DFT results

orthorhombic SrCuO₂, under an applied pressure of 7.5 GPa by r²SCAN => unit-cell parameter a 3.432 angstrom, length of lattice vector b 15.99 angstrom, c 3.867 angstrom, crystal density 5.731 g/cm³, mean NN distance 2.015 angstrom, smallest first-neighbour distance of strontium 2.436 angstrom; vs experiment: SrCuO2 (Cmcm) at ambient pressure: density = 5.32 g/cm³ (single crystal, X-ray density); SrCuO2 (orthorhombic zigzag-chain, Cmcm): a = 3.577, b = 16.342, c = 3.918 Å (single crystal, Cmcm setting, on the paper's own axes)
InGa₃AsSb₃ (space group Cm) by r²SCAN => atomic volume 23.4 Å3/atom
WVSi₂ (space group P4mm) by LAK => formation energy from the elements -0.25 eV per atom
ordered Mg₀.₈Zn₀.₂Te (space group R3m) by PBEsol => elastic stiffness constant C13 26.17 GPa, elastic stiffness constant C33 65.08 GPa, elastic stiffness constant C44 10.72 GPa, Poisson's ratio from the Hill-averaged bulk and shear moduli 0.347, longitudinal wave speed cL in a polycrystal 3.670 km/s, aggregate shear-wave velocity VS 1.775 km/s
ScCoFeGe₂ (space group I-4m2), under biaxial strain of -2.25% in the (001) plane by PBEsol => calculated Eg 0.00 eV
LuSc₃N₄ (space group P-43m) by r²SCAN-L => atomic volume 15.0 Å3/atom
CaGa2SiPN3 (space group Cm) by HSE06 => calculated Eg 2.08 eV
LaNi₂As₂ (space group I4/mmm), under biaxial strain of -1.5% in the (001) plane by PBEsol => atomic volume 16.6 Å3/atom
Be4SO3 (space group Amm2), +2% biaxial strain in the (001) plane by r²SCAN => static dielectric constant κ 9.5
Mg₂NiAg₃ (space group R-3m) by PBEsol => bulk modulus B 95 GPa
CsKAs₂O₄ (space group C2) by r²SCAN+D3(BJ) => directionally averaged hole effective mass (harmonic mean) 3.023 m0
ScHfN (space group P3m1) by HSE06 => calculated Eg 0.00 eV
epsilon-FeSi (space group P2₁3) by HSE06 => calculated Eg 1.47 eV; vs experiment: band gap = 0.06 eV (B20 cubic chiral, single crystal, electrical resistivity)
Mo₂TiTe₆ (space group R-3) by SevenNet-0 (machine-learned potential) (remark: doubtful: it includes the strain energy of another functional's geometry) => formation energy from the elements -0.46 eV per atom
SrZn₂MgGa (space group I4mm) by PBEsol => formation energy from the elements -0.19 eV per atom
Hf₄ZnInN₂ (space group P-6m2) by PBEsol => elastic stiffness constant C33 246.3 GPa, elastic stiffness constant C44 104.4 GPa, Poisson's ratio from the Hill-averaged bulk and shear moduli 0.242, longitudinal wave speed cL in a polycrystal 4.859 km/s, aggregate shear-wave velocity VS 2.837 km/s, θD from elastic constants 373.1 K
CrB-type YSi (space group Cmcm), -1.5% biaxial strain in the (100) plane by HSE06 => calculated Eg 0.00 eV; vs experiment: unstrained YSi (Cmcm): band gap = 0 eV (metallic, no gap)
AlBAsSb (space group Pmm2), under biaxial strain of +1% in the (001) plane by r²SCAN => density of states N(E) averaged over approximately EF ± 0.2 eV 0.033 states/eV per atom, energy difference ΔE with respect to the unstrained lattice 1.858 meV atom⁻¹, direction-averaged in-plane stress σip (positive for tension) 1.432 GPa
chalcopyrite AgGaS₂, under biaxial strain of -1.5% in the (001) plane by r²SCAN => unit-cell parameter a 5.670 angstrom, c 10.62 angstrom, crystal density 4.702 g/cm³, mean NN distance 2.347 angstrom, smallest first-neighbour distance of sulfur 2.283 angstrom, first-shell S bond distance (max.) 2.538 angstrom; vs experiment: unstrained AgGaS2 (I-42d): density = 4.702 g/cm³ (298 K); unstrained AgGaS2 (chalcopyrite, I-42d): a = 5.755, c = 10.28 Å (298 K)
α-MoO3 (space group Pnma) by HSE12s+SOC => calculated Eg 1.09 eV; vs experiment: band gap = 3.2 eV (orthorhombic alpha-MoO3)
SiCN₂ (space group Pmn2₁), under biaxial strain of +1% in the (001) plane by r²SCAN => energy difference ΔE with respect to the unstrained lattice 2.264 meV atom⁻¹, direction-averaged in-plane stress σip (positive for tension) 4.433 GPa
Mg2ZrS3O (space group Cm) by r²SCAN+D3(BJ) (remark: without LO-TO splitting) => highest Γ-point phonon frequency 548 cm⁻¹
SnPbAuBr₇ (space group P1) by MS2 (remark: doubtful: it includes the strain energy of another functional's geometry) => formation energy from the elements -0.64 eV per atom
Ru2NiAl3 (space group Cmmm) by r²SCAN (remark: without LO-TO splitting) => highest Γ-point phonon frequency 406 cm⁻¹
BaLuPd₂P₂ (space group P-3m1), at the lattice parameters of BaLaPd₂P₂ by r²SCAN => ρab (phonon-limited, 300 K) 17.82 μΩ cm, c-axis resistivity due to electron-phonon scattering at 300 K 2423 μΩ cm, λe-ph 0.334, 300 K electron mean free path 10.67 nm
LiMgGaO₃ (space group Imm2) by MACE-MPA-0+D3(BJ) (machine-learned potential) => atomic volume 8.9 Å3/atom
GaNbO₄ (space group F-43m) by HSE06 (remark: doubtful) => directionally averaged hole effective mass (harmonic mean) 3.782 m0
PdCu7 (space group Fm-3m) by PBEsol => formation energy from the elements -0.04 eV per atom
GaAlB2N4 (space group Amm2), +0.8% biaxial strain in the (001) plane by HSE06+BSE => n(589 nm) with excitonic effects 2.295
Pt (space group I4/mmm) by LDA => density of states N(E) averaged over approximately EF ± 0.2 eV 1.074 states/eV per atom, average Fermi velocity 6.780 10⁵ m/s
MnHfF₆ (space group R-3) by PBEsol => elastic stiffness constant C44 31.43 GPa, maximum spin magnetic moment on a single atom 4.370 μ_B, Poisson's ratio from the Hill-averaged bulk and shear moduli 0.101, longitudinal wave speed cL in a polycrystal 3.324 km/s, aggregate shear-wave velocity VS 2.214 km/s, θD from elastic constants 279.6 K
Fe₂Ga₂S₅ (space group P-3m1), +2.4% strain along the [11-20] axis, no transverse cell relaxation by r²SCAN (remark: not the ground state) => maximum spin magnetic moment on a single atom 3.538 μ_B